Within r²SCAN+rVV10, Ag2 Cd1 In2 Sn1 [Fmm2, no. 42] is found to have an atomic volume of 21.8 Å³ per atom. Ge1 V5 [Cmmm, no. 65] was studied in DFT (PBEsol), where its atomic volume equals 13.0 Å³ per atom. FeSi3 [P21/m] was studied in r2SCAN meta-GGA, where its atomic volume equals 13.6 Å³ per atom. TlAg3Cu4Al8Te16 [P1] (no spin) was studied in HSEsol, where its atomic volume equals 28.7 Å³ per atom. Experimentally, ScCd3 (P63/mmc) has a volume of 21.05 Å³/atom (diffraction). Within r²SCAN+rVV10, ScCd3 [P63/mmc] is found to have an atomic volume of 20.7 Å³ per atom. Cs3Sr2H7 [I4/mmm] was studied in r2SCAN meta-GGA, where its atomic volume equals 24.9 Å³ per atom. Experiment gives Pt5Se4 (P21/c) a volume of 18.35 Å³/atom (diffraction). Within r2SCAN meta-GGA, luberoite (Pt<sub>5</sub>Se<sub>4</sub>) is found to have an atomic volume of 18.8 Å³ per atom. Ag16Hg7NiSn8Se8S24 [Cm] was studied in r²SCAN+rVV10, where its atomic volume equals 24.7 Å³ per atom. Li2ZnGe3 [P3m1] was studied in r2SCAN meta-GGA, where its atomic volume equals 17.0 Å³ per atom. As measured, YbAl2Ge2 (P-3m1) has a volume of 21.34 Å³/atom (293 K, diffraction). YbAl2Ge2 [P-3m1] was studied in r2SCAN meta-GGA, where its atomic volume equals 20.8 Å³ per atom. Fe3 Pd4 [I4/mmm, no. 139] was studied in r2SCAN meta-GGA, where its atomic volume equals 14.0 Å³ per atom. Cd2 Mg1 Te3 [Cc, no. 9] was studied in r²SCANh, where its atomic volume equals 34.6 Å³ per atom. As measured, Cs2MoO4 (Pnma) has a volume of 23.15 Å³/atom (diffraction). orthorhombic cesium molybdate was studied in r²SCAN+rVV10, where its atomic volume equals 22.3 Å³ per atom. Experimentally, Dy2O3 (Ia-3) has a volume of 15.01 Å³/atom (diffraction). cubic dysprosium oxide (spin-restricted) was studied in r²SCAN+U, where its atomic volume equals 14.9 Å³ per atom. Within r2SCAN meta-GGA, Ga1 Ir1 Li1 Mg1 [F-43m, no. 216] is found to have an atomic volume of 14.4 Å³ per atom. Within rev-vdW-DF2, Sb4Te3Se3 [R3m] is found to have an atomic volume of 29.8 Å³ per atom. Within r2SCAN meta-GGA, BiTa3O9 [P21/m] is found to have an atomic volume of 12.9 Å³ per atom. Within r²SCAN+rVV10, CaVO2 [R-3m] is found to have an atomic volume of 11.3 Å³ per atom. Br1 O4 Y3 [Cmcm, no. 63] was studied in r2SCAN meta-GGA, where its atomic volume equals 17.3 Å³ per atom. Measurements on Ni23B6 (Fm-3m) find a volume of 10.74 Å³/atom (diffraction). τ-Ni<sub>23</sub>B<sub>6</sub> was studied in r2SCAN meta-GGA, where its atomic volume equals 9.5 Å³ per atom. orthorhombic bismuth metasilicate [Cmc2<sub>1</sub>, no. 36] (spin-restricted) was studied in r2SCAN meta-GGA, where its atomic volume equals 14.0 Å³ per atom. Mg2In2Se4S [P-3m1] was studied in HSE06+D3, where its atomic volume equals 23.8 Å³ per atom. Within r²SCAN+rVV10, Y4InN3 [P63/mmc] is found to have an atomic volume of 17.7 Å³ per atom. In the lab, NbB (Cmcm) shows a volume of 11.39 Å³/atom (diffraction). niobium monoboride [P6<sub>3</sub>/mmc, no. 194] was studied in r2SCAN meta-GGA, where its atomic volume equals 12.2 Å³ per atom.